Calculated properties

cubic TaNiCo4 (F-43m, cubic) / MACE-MPA-0 (machine-learned potential) / lowest optical phonon at the zone centre (negative if imaginary) 83.75 cm⁻¹
tetragonal Ta2Cu (I4/mmm, tetragonal) / PET-OMat-S (machine-learned potential) / lowest optical phonon at the zone centre (negative if imaginary) 91.01 cm⁻¹
stannite Cu2ZnSnS4, +2.25% uniaxial strain along [100], other dimensions held / r2SCAN / lowest optical phonon at the zone centre (negative if imaginary) 75.08 cm⁻¹
alpha-Ge3N4, +2.4% uniaxial strain along [11-20], other dimensions held / PBEsol / lowest optical phonon at the zone centre (negative if imaginary) 113.1 cm⁻¹ / mean electronic relative permittivity 5.313 / long-wavelength refractive index (mean over directions) 2.305; vs experiment: unstrained Ge3N4 (Fd-3m): refractive index 2.4 (Brillouin scattering combined with laser ultrasonics)
trigonal CsTiO6Cl (P312, trigonal), +2.4% biaxial strain in the (0001) plane / PBEsol / lowest optical phonon at the zone centre (negative if imaginary) 12.15 cm⁻¹
Na2PbI4 (Cmmm), +2.4% biaxial strain in the (001) plane / PBEsol / lowest optical phonon at the zone centre (negative if imaginary) 30.57 cm⁻¹ / mean electronic relative permittivity 4.257 / long-wavelength refractive index (mean over directions) 2.063
Ca2SiSe5 (Cm) / SevenNet-l3i5 (machine-learned potential) / lowest optical phonon at the zone centre (negative if imaginary) 42.83 cm⁻¹
trigonal Zr2Ru (P-3m1, trigonal), on the lattice of Ta2Ru / PET-MAD-S 1.6 (machine-learned potential) / lowest optical phonon at the zone centre (negative if imaginary) 130.7 cm⁻¹
rhombohedral In5NP3As (R3m, rhombohedral) / r2SCAN / lowest optical phonon at the zone centre (negative if imaginary) 34.68 cm⁻¹
orthorhombic Ru3CoNi2 (Pmmm, orthorhombic), on the lattice of Fe3CoNi2 / PET-OMat-S (machine-learned potential) / lowest optical phonon at the zone centre (negative if imaginary) 121.5 cm⁻¹
orthorhombic Sc3SbTe2 (Immm, orthorhombic) / r2SCAN / lowest optical phonon at the zone centre (negative if imaginary) 59.59 cm⁻¹
rhombohedral Li3MoO3F3 (R3, rhombohedral), +1% biaxial strain in the (0001) plane / PBEsol / lowest optical phonon at the zone centre (negative if imaginary) 149.8 cm⁻¹ / mean electronic relative permittivity 2.978 / long-wavelength refractive index (mean over directions) 1.726 / birefringence (extraordinary less ordinary index) -0.135
LaYCuGe (Amm2) / PET-MAD-S 1.6 (machine-learned potential) / lowest optical phonon at the zone centre (negative if imaginary) 92.85 cm⁻¹
cubic Cu3SbS4 (P-43m, cubic) / PET-OMAD-S (machine-learned potential) / lowest optical phonon at the zone centre (negative if imaginary) 65.67 cm⁻¹
tetragonal YAuZn2Ge (I4mm, tetragonal) / PBEsol / lowest optical phonon at the zone centre (negative if imaginary) 68.94 cm⁻¹ / resistivity from phonons at 300 K (in the basal plane) 19.39 μΩ cm / resistivity from phonons at 300 K (along c) 40.66 μΩ cm / electron-phonon coupling constant λ 0.388 / electrons' mean free path at 300 K 8.028 nm
cubic TaNi2In (Fm-3m, cubic) / PBEsol / lowest optical phonon at the zone centre (negative if imaginary) 138.7 cm⁻¹